compound  space group  system  functional  remark  calculated E_g [eV]  lab value
tetragonal LaCuOS  P4/nmm  (100) facet, d_slab = 8.0 Å  DFT-PBE  -  1.7  bulk LaCuOS (P4/nmm): band gap 3.1 eV
orthorhombic SrZrO3  Pnma  (100) facet, d_slab = 11.8 Å  DFT-HSE06  -  5.1  -
orthorhombic ordered AlTa0.5Nb0.5O4  Immm  -  HSE06@PBE  -  3.6  -
monoclinic YInHf2O7  C2  -  HSE06@PBE  -  5.1  -
trigonal Pb3C2Ge  P3m1  (11-20) facet, d_slab = 3.9 Å  DFT-PBEsol  -  0.0  -
tetragonal HfZrNbN3  I4mm  (110) facet, d_slab = 4.5 Å  DFT-r2SCAN  -  0.0  -
In6Al2Te7S  Amm2  -  DFT-HSE06  -  0.4  -
InGaSTe  Pmn21  -  DFT (LDA)  doubtful  0.3  -